DFT results

| crystal | symmetry | experimental value | method | ΔE_f [eV/atom] |
|---|---|---|---|---|
| K1 N2 Ta1 | No. 122 | - | r2SCANh | -1.11 |
| Cd1 Cu1 Na1 Se2 | No. 156 | - | DFT (r2SCAN) | -0.74 |
| ordered AgTa₀.₄Nb₀.₆S₂ | No. 160 | - | r2SCAN+rVV10 | -0.91 |
| lanthanum orthotantalate (LaTaO₄) | No. 13 | - | DFT-PBE | -3.23 |
| L-SbOF | Pnma | - | r2SCAN+rVV10 | -1.91 |
| Cu5 Na2 S5 | No. 160 | - | DFT (r2SCAN) | -0.56 |
| Ni1 P2 Th2 | No. 194 | - | DFT (r2SCAN) | -1.49 |
| CsNaCdO2 | P21/c | - | DFT (r2SCAN) | -1.28 |
| F1 Mn1 O2 Sb1 | No. 9 | - | r2SCAN+U | -2.00 |
| antiperovskite Ni₃ZnC | - | - | DFT (r2SCAN) | -0.05 |
| Re3 Rh1 | No. 194 | - | DFT (r2SCAN) | -0.17 |
| Ac1 P2 Th2 | No. 139 | - | DFT (r2SCAN) | -1.31 |
| Co1 Cu2 O4 | No. 227 | - | r2SCAN+U | -0.92 |
| Be2 Ca1 N2 | No. 139 | - | DFT (r2SCAN) | -1.25 |
| B7 Ta3 W5 | No. 38 | - | DFT (r2SCAN) | -0.54 |
| magnesium iodate (Mg(IO₃)₂) | No. 4 | - | PBE0 | -0.85 |
| Cr1 F4 Rb2 | No. 123 | - | r2SCAN+U | -2.87 |
| lithium metaaluminate (LiAlO₂) | No. 92 | formation enthalpy -1190 kJ/mol (298 K, Kubaschewski's thermochemical tables) | DFT (r2SCAN) | -2.97 |
| Na1 Ni2 O4 | No. 10 | - | DFT (r2SCAN) | -1.25 |
| NaCu4Se3 | R-3m | - | DFT (r2SCAN) | -0.39 |
| S2 Se2 Sn1 Tl4 | No. 9 | - | r2SCAN+rVV10 | -0.48 |
| Ba6PtI10 | P-1 | - | r2SCAN+rVV10 | -1.81 |
| Cu1 Nb1 Se4 Ta1 | No. 10 | - | r2SCAN+rVV10 | -0.80 |
| GdCo2B2 | I4/mmm | - | DFT-PBE | -0.55 |